First-principles data

Compound	Symmetry	Method	Result	experimental value
rhombohedral O6ScY3	R-3	r²SCAN	maximum phonon frequency ω_max at the Gamma point (no NAC) 636 cm-1; position of the strongest Raman peak between 120 and 400 cm⁻¹ 340 cm-1; absolute Raman efficiency of the dominant line in the 120–400 cm⁻¹ window 63.7 10⁻⁹ per cm and steradian; Raman area ratio A_peak/A_total (strongest peak within 120–400 cm⁻¹ over full spectrum) 22 %; combined scattering efficiency of all Raman peaks from 120 to 400 cm⁻¹ (longitudinal optical phonons omitted) 210.9 10⁻⁹ per cm and steradian	-
hexagonal BBaF2GaO3	P63/m	r²SCAN	maximum phonon frequency ω_max at the Gamma point (no NAC) 1286 cm-1; position of the strongest Raman peak between 120 and 400 cm⁻¹ 167 cm-1; absolute Raman efficiency of the dominant line in the 120–400 cm⁻¹ window 20.1 10⁻⁹ per cm and steradian; Raman area ratio A_peak/A_total (strongest peak within 120–400 cm⁻¹ over full spectrum) 16 %; combined scattering efficiency of all Raman peaks from 120 to 400 cm⁻¹ (longitudinal optical phonons omitted) 41.0 10⁻⁹ per cm and steradian	-
trigonal O9Sc2V4	P-3c1	r²SCAN	maximum phonon frequency ω_max at the Gamma point (no NAC) 640 cm-1; ratio of strongest-line to total infrared intensity (I_max/I_tot) 24 %; IR intensity of the strongest mode 4528 km/mol per formula unit; total IR intensity per unit volume 117.11 km/mol per Å³; frequency ω of the phonon with the highest infrared intensity 457 cm-1	-
hexagonal CaMgTl	P-62m	r²SCAN	maximum phonon frequency ω_max at the Gamma point (no NAC) 215 cm-1	-
monoclinic AgF6S16Sb	C2/c	r2SCAN+rVV10	maximum phonon frequency ω_max at the Gamma point (no NAC) 646 cm-1; absolute Raman efficiency of the dominant line in the 120–400 cm⁻¹ window 770.2 10⁻⁹ per cm and steradian; Raman area ratio A_peak/A_total (strongest peak within 120–400 cm⁻¹ over full spectrum) 12 %; combined scattering efficiency of all Raman peaks from 120 to 400 cm⁻¹ (longitudinal optical phonons omitted) 2211.1 10⁻⁹ per cm and steradian	-
triclinic Cu9Na6O32P8	P-1	r2SCAN+U	maximum phonon frequency ω_max at the Gamma point (no NAC) 1137 cm-1; ratio of strongest-line to total infrared intensity (I_max/I_tot) 12 %; IR intensity of the strongest mode 4057 km/mol per formula unit; total IR intensity per unit volume 53.60 km/mol per Å³; frequency ω of the phonon with the highest infrared intensity 1026 cm-1	-
orthorhombic GaPd2Y	Pnma	r²SCAN	maximum phonon frequency ω_max at the Gamma point (no NAC) 240 cm-1; wavenumber of the softest optical phonon 42 cm-1; in-phase vibration frequency of Y and its periodic replicas 129.1 cm-1	-
monoclinic CuMo2O7	P2/c	r2SCAN+U	maximum phonon frequency ω_max at the Gamma point (no NAC) 1002 cm-1; ratio of strongest-line to total infrared intensity (I_max/I_tot) 27 %; IR intensity of the strongest mode 2524 km/mol per formula unit; total IR intensity per unit volume 61.59 km/mol per Å³; frequency ω of the phonon with the highest infrared intensity 716 cm-1	-
ZrCuSiAs-type LaMnAsO	P4/nmm	r²SCAN	maximum phonon frequency ω_max at the Gamma point (no NAC) 427 cm-1; ratio of strongest-line to total infrared intensity (I_max/I_tot) 50 %; IR intensity of the strongest mode 1423 km/mol per formula unit; total IR intensity per unit volume 36.67 km/mol per Å³; frequency ω of the phonon with the highest infrared intensity 298 cm-1	-
rhombohedral O6TeTl6	R-3	r2SCAN+U	maximum phonon frequency ω_max at the Gamma point (no NAC) 634 cm-1; ratio of strongest-line to total infrared intensity (I_max/I_tot) 34 %; IR intensity of the strongest mode 3326 km/mol per formula unit; total IR intensity per unit volume 38.98 km/mol per Å³; frequency ω of the phonon with the highest infrared intensity 352 cm-1	-
orthorhombic Ge3Y	Cmcm	r²SCAN	maximum phonon frequency ω_max at the Gamma point (no NAC) 257 cm-1; wavenumber of the softest optical phonon 56 cm-1; in-phase vibration frequency of Y and its periodic replicas 146.8 cm-1	-
monoclinic FeO6SrTe	C2	r²SCAN	maximum phonon frequency ω_max at the Gamma point (no NAC) 718 cm-1; ratio of strongest-line to total infrared intensity (I_max/I_tot) 21 %; IR intensity of the strongest mode 1465 km/mol per formula unit; total IR intensity per unit volume 56.13 km/mol per Å³	-
orthorhombic N2ScTi2	Immm	r²SCAN	maximum phonon frequency ω_max at the Gamma point (no NAC) 566 cm-1; wavenumber of the softest optical phonon 239 cm-1; root-mean-square vibrational frequency 394 cm-1	-
schiavinatoite (BNbO4)	-	r²SCAN	maximum phonon frequency ω_max at the Gamma point (no NAC) 986 cm-1; position of the strongest Raman peak between 700 and 1400 cm⁻¹ 969 cm-1; absolute Raman efficiency of the dominant line in the 700–1400 cm⁻¹ window 479.9 10⁻⁹ per cm and steradian; Raman area ratio A_peak/A_total (strongest peak within 700–1400 cm⁻¹ over full spectrum) 32 %; combined scattering efficiency of all Raman peaks from 700 to 1400 cm⁻¹ (longitudinal optical phonons omitted) 840.8 10⁻⁹ per cm and steradian	-
corundum-type Mg4O9Ta2	-	r²SCAN	maximum phonon frequency ω_max at the Gamma point (no NAC) 818 cm-1; absolute Raman efficiency of the dominant line in the 120–400 cm⁻¹ window 19.0 10⁻⁹ per cm and steradian; Raman area ratio A_peak/A_total (strongest peak within 120–400 cm⁻¹ over full spectrum) 7 %; combined scattering efficiency of all Raman peaks from 120 to 400 cm⁻¹ (longitudinal optical phonons omitted) 72.7 10⁻⁹ per cm and steradian	highest zone-centre phonon = 823 cm⁻¹ (powder, 84 K, Raman scattering)
chalcopyrite BeP2Sn	-	r2SCAN+rVV10	maximum phonon frequency ω_max at the Gamma point (no NAC) 578 cm-1; absolute Raman efficiency of the dominant line in the 700–1400 cm⁻¹ window 0.0 10⁻⁹ per cm and steradian; combined scattering efficiency of all Raman peaks from 700 to 1400 cm⁻¹ (longitudinal optical phonons omitted) 0.0 10⁻⁹ per cm and steradian	-